ordered Hg0.5Zn0.5S (space group P3m1, trigonal), biaxial ε_∥ = +2%, (11-20) plane
functional: Stillinger-Weber (force field)
V/N: 22.8 Å^3/atom

TiZrBa2O6 (space group P4mm, tetragonal)
functional: PBE
V/N: 14.2 Å^3/atom

WGeSi (space group Cm, monoclinic), uniaxial strain ε = -4.5% along [010]
functional: r2SCAN
V/N: 13.9 Å^3/atom

AlGaInP3 (space group P3m1, trigonal)
functional: PET-MAD-S 1.6 (machine-learned potential)
V/N: 22.1 Å^3/atom

SnZn3Hf4O12 (space group Im-3)
functional: MACE-MPA-0 (machine-learned potential)
V/N: 12.2 Å^3/atom

AgNiCo2 (space group P3m1, trigonal), uniaxial strain ε = +0.5% along [0001]
functional: PBEsol
V/N: 12.1 Å^3/atom

rutile HfO2 (space group P42/mnm, tetragonal)
functional: MACE-MPA-0 (machine-learned potential)
V/N: 12.7 Å^3/atom
experiment: HfO2 (P21/c): volume 11.53 Å³/atom (diffraction)

ordered GaTe0.5Se0.5 (space group R3m, rhombohedral)
functional: revPBE+D3(BJ)
V/N: 26.5 Å^3/atom

ordered Ge0.25Si0.75C (space group Cm, monoclinic)
functional: PET-OMAD-S (machine-learned potential)
V/N: 10.7 Å^3/atom

B1 BaS, under 2 GPa pressure
functional: revTPSS
V/N: 31.6 Å^3/atom
experiment: BaS (Fm-3m) at ambient pressure: volume 32.58 Å³/atom (diffraction)

TiSnSrBaO6 (space group Pmmm, orthorhombic), uniaxial strain ε = +1% along [001]
functional: SevenNet-0 (machine-learned potential)
V/N: 13.6 Å^3/atom

PdIrSi2 (space group Pmn21, orthorhombic)
functional: MACE-MPA-0 (machine-learned potential)
V/N: 14.7 Å^3/atom

Ga2AlP2As (space group P3m1)
functional: r2SCAN
V/N: 21.2 Å^3/atom

AlSc6YN8 (space group Pmm2, orthorhombic)
functional: PBE
V/N: 11.6 Å^3/atom

Ag2Cu2PF (space group P4mm), at 20 GPa
functional: LDA
V/N: 11.9 Å^3/atom

Ga2Nb (space group P6/mmm, hexagonal)
functional: optB86b-vdW
V/N: 15.9 Å^3/atom

PdPtSi (space group F-43m, cubic), uniaxial strain ε = -3% along [001]
functional: PET-MAD-S 1.6 (machine-learned potential)
V/N: 15.2 Å^3/atom

PtTaSi2 (space group P4/mmm, tetragonal)
functional: PBE
V/N: 14.9 Å^3/atom

Hg2BiCl (space group R3m), at 1 GPa
functional: PBE
V/N: 36.1 Å^3/atom

TiPbO3 (space group R3m, rhombohedral)
functional: r2SCAN
V/N: 12.5 Å^3/atom
experiment: TiPbO3 (P4mm): volume 12.68 Å³/atom (298 K, diffraction)

AlBNAs (space group P-6m2, hexagonal)
functional: r2SCAN+D3(BJ)
V/N: 15.7 Å^3/atom

cubic perovskite PbCsI3
functional: PET-OMAD-S (machine-learned potential)
V/N: 48.7 Å^3/atom
experiment: PbCsI3 (Pnma): volume 44.51 Å³/atom (295 K, diffraction)

AlBN2 (space group P3m1), at 5 GPa
functional: PBE
V/N: 8.2 Å^3/atom

Ti3Ba4O10 (space group Cmce, orthorhombic), under 6 GPa pressure
functional: PET-OMat-S (machine-learned potential)
V/N: 13.7 Å^3/atom

ordered In0.75Ga0.25P (space group P3m1, trigonal)
functional: r2SCAN
V/N: 24.4 Å^3/atom

ReCrS6 (space group P4/m, tetragonal), under 5 GPa pressure
functional: PBE
V/N: 18.8 Å^3/atom

tetragonal WSrO4
functional: PBEsol
V/N: 14.4 Å^3/atom

Mo2WTa2 (space group I4mm, tetragonal), biaxial ε_∥ = -0.75%, (001) plane
functional: PET-OMat-S (machine-learned potential)
V/N: 16.6 Å^3/atom

Zr2LaCsO6 (space group Amm2, orthorhombic)
functional: r2SCAN
V/N: 14.7 Å^3/atom

Hf2ZnMgO6 (space group R3, rhombohedral), biaxial ε_∥ = -0.5%, (11-20) plane
functional: PET-OMat-S+D3(BJ) (machine-learned potential)
V/N: 11.4 Å^3/atom

ordered FeS0.5Se0.5 (space group P21/m, monoclinic)
functional: PET-OMat-S (machine-learned potential)
V/N: 13.7 Å^3/atom

Hf2SnGeO8 (space group Cmmm), +0.75% biaxial strain in the (010) plane
functional: PET-MAD-S 1.6 (machine-learned potential)
V/N: 11.8 Å^3/atom